Calculated properties

crystal, space group, case, functional, remark, result, observed
Sr2PdPtCd6, Amm2, -, PET-OMAD-S (machine-learned potential), -, bulk modulus 55 GPa, -
Li2BaSrSb2, "P-3m1, trigonal", -, SevenNet-l3i5 (machine-learned potential), -, lowest optical phonon at the zone centre (negative if imaginary) 58.52 cm⁻¹, -
VCr2S6, "P-31m, trigonal", -, r²SCAN+rVV10, -, density of states within about 0.4 eV of the Fermi level 0.476 states/eV per atom; spin polarisation near the Fermi level 75.18 %; highest zone-centre vibration of the computed cell 344.7 cm⁻¹; largest spin moment on one atom 2.600 μB, -
B12SiC, "R3m, rhombohedral", -, BEEF-vdW, -, calculated band gap 0.0 eV, -
magnesium orthostannate (Mg2SnO4), "Cmc21, orthorhombic", -, DD-PBE0+SOC, -, calculated band gap 5.4 eV, -
LaAuGa6, "P4/mmm, tetragonal", +2% biaxial (100) strain at constant perpendicular cell length, HSE06, -, calculated band gap 0.0 eV, -
Zn2SnTe4, "P-42m, tetragonal", -, PET-MAD-S 1.6 (machine-learned potential), -, volume 32 Å³/atom, -
rhombohedral barium bismuthate, -, shear strain of +3.38% between the [1-100] and [0001] directions, PET-OMAD-S (machine-learned potential), "doubtful: the cells may differ in a second way, such as a distortion that only some of them made, so their differences needn't come from the stated change; without LO-TO splitting", highest zone-center phonon frequency 490 cm-1, "unstrained BaBiO3 (monoclinic distorted perovskite, C2/m): highest zone-centre phonon 570 cm⁻¹ (Raman scattering)"
stannite Cu2HgSiTe4, -, -, r²SCAN, -, bulk modulus 50 GPa, -
AgRhCo4Al6, "I4/mmm, tetragonal", -, PBEsol+SOC, doubtful: it includes the strain energy of another functional's geometry, energy of mixing from RhCo2Al3 and AgCo2Al3 in the P4/mmm structure 23.26 meV/atom, -
SrLaAgSSe2, Cmcm, -, PBEsol, -, transverse speed of sound in a polycrystal 2.053 km/s; elastic Debye temperature 232.6 K, -
tungsten trifluoride (WF3), "C2/m, monoclinic", ε_biax = +1.6% in the (001) plane, HSE06, -, calculated band gap 1.1 eV, -
NiCu2In4, "R-3m, rhombohedral", -, AM05, -, volume 19 Å³/atom, -
SrLaSi4, I-4m2, -, r²SCAN+D3(BJ), -, density of states within about 0.2 eV of the Fermi level 0.293 states/eV per atom, -
Gd3GaO, P-4m2, -, SevenNet-l3i5 (machine-learned potential), -, formation energy -1.5 eV/atom, -
Sn3Si5GeC3, "Cm, monoclinic", ε_biax = +1.5% in the (001) plane, PET-OMAD-S (machine-learned potential), -, volume 18 Å³/atom, -
Sn2SSeTe2, "P3m1, trigonal", ε_biax = -1% in the (0001) plane, optB86b-vdW, -, density of states within about 0.2 eV of the Fermi level 0.363 states/eV per atom, -
La3MnN, P4/mmm, -, MACE-MPA-0 (machine-learned potential), -, volume 24 Å³/atom, -
Sr2In2O5, "P4/mmm, tetragonal", -, r²SCAN, without LO-TO splitting, highest zone-center phonon frequency 734 cm-1, -
ordered CdS0.5Se0.5, "P-4m2, tetragonal", -, DD-r²SCANH, -, calculated smallest direct gap 1.942 eV, -
CsK3Pb4O6, "R3, rhombohedral", -, HSE06, -, volume 24 Å³/atom, -
FrInO2, "I-42d, tetragonal", -2% uniaxial strain parallel to [100], HSE06, -, calculated band gap 3.2 eV, -
ZnCd5S4Se2, Cm, -, PBEsol, -, formation energy -0.6 eV/atom, -
chalcopyrite CuBSe2, -, ε_biax = +0.5% in the (001) plane, rVV10, -, "energy relative to the unstrained cell 0.319 meV/atom; mean in-plane stress, positive in tension 0.595 GPa", -
Zr2Ir, I4/mcm, -, PET-MAD-S 1.6 (machine-learned potential), -, volume 20 Å³/atom, -
SrTa2S5O, "Cm, monoclinic", +2% uniaxial strain parallel to [001], r²SCAN+rVV10, -, volume 22 Å³/atom, -
ZrCu4Sn, "F-43m, cubic", -, HSE06, -, lowest optical phonon at the zone centre (negative if imaginary) 76.35 cm⁻¹, -
Te4As3PCl4, "P3m1, trigonal", -, HSE06+D3, -, volume 26 Å³/atom, -
Mg2PN3, Cmc21, -, HSE06, -, calculated band gap 5.1 eV, "band gap 5.0 eV (powder, diffuse reflectance)"
ordered Ba1.5Ca0.5Mg, "P4/mmm, tetragonal", -, PET-OMAD-S (machine-learned potential), -, volume 43 Å³/atom, -
Sr2IrH5, I4mm, +3.6% uniaxial strain along [001], LDA, -, volume 13 Å³/atom, -
TlAlS2, "C2/c, monoclinic", -, HSE06, doubtful: it relaxed to a cell whose proportions differ from the given one's by over 8%, calculated smallest direct gap 3.296 eV, -